Ba2SnPbO6 (space group I4/mmm) / DFT (PBE) / volume: 15.5 Å^3/atom
stishovite (SiO2) (space group P42/mnm) / SevenNet-0 (machine-learned potential) / volume: 8.0 Å^3/atom [observed: volume = 7.75 Å³/atom (diffraction)]
HfSnO4 (space group Cmmm), uniaxially strained by +2% along [010], zero transverse strain / PBE0@PBE / calculated minimum direct energy gap: 4.811 eV
TiMoN2 (space group P-6m2), ε_biax = +1.6% in the (0001) plane, all other strains zero / CHGNet 0.3.0 (machine-learned potential) / energy relative to the unstrained structure: 7.683 meV/atom / mean biaxial stress (tension positive): 7.334 GPa
NiCu5Al2 (space group R-3m), (11-20)-plane biaxial strain: -2% / DFT (PBEsol) / volume: 11.5 Å^3/atom
SnGe2SiO8 (space group Cmmm), -1.5% uniaxial strain along [100] / DFT-LDA / energy relative to the unstrained structure: 3.037 meV/atom / σ_uniaxial (tensile > 0): -6.893 GPa
6H-SiC (space group P63mc), -1% biaxial strain in the (10-10) plane / DFT (PBE) / harmonic average of the effective mass of holes over crystal directions: 0.639 m_0 / energy relative to the unstrained structure: 3.712 meV/atom / mean biaxial stress (tension positive): -5.525 GPa [observed: unstrained SiC (6H, P63mc): hole mass = 1 m_e]
D022 TaNi3 / rev-vdW-DF2 (remark: doubtful: it includes the strain energy of another functional's geometry) / E_form: -0.38 eV/atom
Y2Sc3In2N7 (space group R3m), (0001)-plane biaxial strain: -1% / DFT (PBEsol) / electron band mass: 0.42 m_0
Na2PtO2 (space group Immm), (001)-plane biaxial strain: +1.2% / TPSS / calculated minimum direct energy gap: 1.954 eV
Al2GaNP2 (space group P3m1), at 4.5 GPa / DFT (PBE) / ΔV/V0: -4.419 %
YBi2O4Cl (space group P4/mmm), +1.5% biaxial strain in the (110) plane / DFT (PBEsol) / volume: 16.7 Å^3/atom [observed: unstrained YBi2O4Cl (P4/mmm): volume = 16.46 Å³/atom (diffraction)]